calcite-type AlBO<sub>3</sub> by r²SCAN -> ρ 3.600 g/cc, mean nearest-neighbour (NN) spacing 1.487 Å, lattice parameter a 4.465 Å, unit-cell parameter c 13.75 Å, mean Al-site bond distance (CN = 6) 1.925 Å; vs lab value: a = 4.464, c = 13.745 Å (X-ray diffraction at ambient conditions)
ordered Si<sub>0.5</sub>Ge<sub>0.25</sub>Sn<sub>0.25</sub> (P3m1), +1.6% (11-20) biaxial strain by PBEsol -> volume 24.2 Å3/atom
ordered Ga<sub>0.5</sub>Sc<sub>0.5</sub>N (P-4m2) by PBEsol -> formation energy per atom -1.08 eV atom⁻¹
KPbCl3 (Pm-3m) by PET-OMAD-S (machine-learned potential) (remark: without LO-TO splitting) -> highest phonon wavenumber at q = 0 (without LO–TO splitting) 145 cm^-1
ordered In<sub>0.5</sub>Ga<sub>0.5</sub>N (P3m1), +1% (10-10) biaxial strain by GFN1-xTB (tight binding) (remark: without LO-TO splitting) -> highest phonon wavenumber at q = 0 (without LO–TO splitting) 455 cm^-1
SnSe<sub>2</sub>, isolated sheet by PBE -> computed band gap E<sub>g</sub> 0.78 eV
ordered Mg<sub>0.2</sub>Hg<sub>0.8</sub>S (I-4) by r2SCAN+rVV10 -> computed band gap E<sub>g</sub> 0.52 eV
CoFe<sub>2</sub>MnB<sub>2</sub> (Cm), -1.6% (001) biaxial strain by PBE -> magnetic moment per atom 0.85 μB/atom
PbFe2SnO6 (P4/mmm) by PET-OMat-S (machine-learned potential) -> minimum optical phonon frequency ω<sub>min</sub> at the Γ point (imaginary modes negative) -151.0 cm^-1
Ir<sub>2</sub>PtTiSi<sub>4</sub> (Pm), uniaxial [001] strain of +1.5% by PBEsol -> electronic density of states near the Fermi level (within about 0.2 eV) 0.441 states/eV per atom, strain energy 1.653 meV per atom, σ<sub>uniaxial</sub> (tensile > 0) 2.242 GPa
rock-salt HfN by PW91 -> volume 11.7 Å3/atom; vs lab value: volume 11.53 Å³/atom (diffraction)
WN (P6<sub>3</sub>mc) by PBEsol -> compression modulus 323 GPa; vs lab value: WN (P-6m2): bulk modulus 342 GPa (powder, hydrostatic volume compression)
CaBe2Ge2-type Ir<sub>2</sub>LaSi<sub>2</sub>, uniaxial [001] strain of +1% by PET-MAD-S 1.6 (machine-learned potential) -> volume 17.7 Å3/atom; vs lab value: unstrained Ir2LaSi2 (I4/mmm): volume 17.18 Å³/atom (diffraction)
Ge<sub>4</sub>S<sub>4</sub>Te<sub>3</sub>Se, isolated sheet by PBEsol (remark: doubtful) -> work function 4.76 eV
ilmenite-type KSbO<sub>3</sub> by PET-OMAD-S (machine-learned potential) -> volume 15.5 Å3/atom; vs lab value: volume 15.11 Å³/atom (diffraction)
WLi<sub>4</sub>O<sub>4</sub> (I4/mmm) by r²SCAN -> conduction-band effective mass 1.53 m_e